First-principles data

crystal, space group, case, experimental value, theory, remark, result
InGaSb2, P3m1, -, "Ga0.5In0.5Sb (alloy, F-43m): band gap 0.43 eV", PBEsol0, -, calculated bandgap 0.70 eV
HgLi4N2, "R-3m, no. 166", -, -, vdW-DF2, -, electron effective mass 0.58 m₀
ordered NbOI0.5Br1.5, "P1, no. 1", -, -, HSE06 hybrid DFT, -, calculated bandgap 1.70 eV
ordered Cd0.25Hg0.25Zn0.5S, "P-42m, no. 111", -, -, r2SCAN meta-GGA, -, electron effective mass 0.14 m₀
Pt2Sn, I4/mmm, -, -, TASK, -, density of states within about 0.2 eV of the Fermi energy 0.314 states/eV per atom; mean Fermi speed 11.56 10⁵ m/s
CuPtRh2, "I4/mmm, no. 139", -, -, AM05, -, ΔE_f 0.00 eV atom⁻¹
Co2W, "Immm, no. 71", -, -, OFR2, -, average volume per atom 11.9 Å^3/atom
CsBr, P63/mmc, started as P63/mmc, CsBr (Pm-3m): highest zone-centre phonon 76.39 cm⁻¹ (measured phonon dispersion), DFT (PBEsol), without LO-TO splitting, highest Γ-point phonon frequency 90 1/cm
AsInS4, "I-4, no. 82", -, -, r2SCAN meta-GGA, -, hole effective mass m_h* harmonically averaged over directions 0.972 m₀
Co2NbSi2, "I4/mmm, no. 139", "(100) in-plane biaxial strain of +2.4%, no out-of-plane cell relaxation", -, DFT (PBEsol), without LO-TO splitting, highest Γ-point phonon frequency 511 1/cm
Cu4In3GaO8, P-3m1, -, -, PET-MAD-S 1.6 (machine-learned potential), -, Hill-averaged shear modulus G_H 39.81 GPa; Hill-averaged Young's modulus 109.4 GPa; elastic stiffness coefficient c11 184.6 GPa; elastic stiffness coefficient c12 90.42 GPa; elastic stiffness coefficient c13 112.7 GPa; elastic stiffness coefficient c33 376.9 GPa
monoclinic Cu2S3Si, -, -, -, HSE06 hybrid DFT, without LO-TO splitting, highest Γ-point phonon frequency 572 1/cm
Au2Y2Zn, "Cmmm, no. 65", -, -, DFT (PBEsol), -, density of states within about 0.2 eV of the Fermi energy 0.751 states/eV per atom; Hill-averaged shear modulus G_H 16.90 GPa; Hill-averaged Young's modulus 47.27 GPa; Hill-averaged Poisson ratio 0.399; isotropic aggregate V_P 3.210 km/s; S-wave velocity of the polycrystalline material 1.319 km/s
MoNi2, "Fd-3m, no. 227", with the lattice vectors of NbNi2, -, DFT-LDA, -, magnetization M 0.00 μB/atom
AlGeMo, "P3_212, no. 153", -, -, optB88-vdW, -, average volume per atom 15.2 Å^3/atom
aluminum arsenide, -, under +4.5% shear between [001] and [110], "unstrained AlAs (F-43m): band gap 2.17 eV (300 K, indirect)", HSE06 hybrid DFT, -, calculated bandgap 1.87 eV
In2Al2NSb3, Pmm2, -, -, r2SCAN meta-GGA, -, mass density 5.316 g cm⁻³; mean distance to the closest neighbouring atom 2.486 Å; lattice parameter a 4.055 Å; cell parameter along the b axis 4.332 Å; cell length c 11.79 Å; mean distance d_avg of the 4 nearest atoms from the N site 2.241 Å
GaMn3, "Fm-3m, no. 225", -, "GaMn3 (cubic D0_3, Fm-3m): saturation moment per atom 0.133 μB (film, 300 K, on V-buffered MgO, possible atomic disorder)", PBEsol+SOC, -, magnetization M 0.60 μB/atom
MnIr, Pmma, -, -, PET-OMAD-S (machine-learned potential), not the ground state, lowest q = 0 optical phonon frequency ν_opt (minus sign if imaginary) 113.4 1/cm
In5ScN6, P31m, -, -, PET-OMat-S (machine-learned potential), without LO-TO splitting, highest Γ-point phonon frequency 567 1/cm
β1-AlCu3, -, -, -, DFT (PBEsol), -, elastic stiffness coefficient c44 115.8 GPa; Hill-averaged Poisson ratio 0.383
CGe7, "Amm2, no. 38", "(001) in-plane biaxial strain of +1.6%, no out-of-plane cell relaxation", -, DFT (PBEsol), without LO-TO splitting, highest Γ-point phonon frequency 504 1/cm
Ga2InP3, "I-4m2, no. 119", (001) in-plane biaxial strain of -1.2%, -, r2SCAN meta-GGA, without LO-TO splitting, highest Γ-point phonon frequency 372 1/cm
ordered Mo0.25W0.75O3, "Pm, no. 6", (001) in-plane biaxial strain of +1.6%, -, PET-MAD-S 1.6 (machine-learned potential), -, ΔE vs. the undeformed cell 5.518 meV/atom; mean biaxial stress (tension positive) 3.952 GPa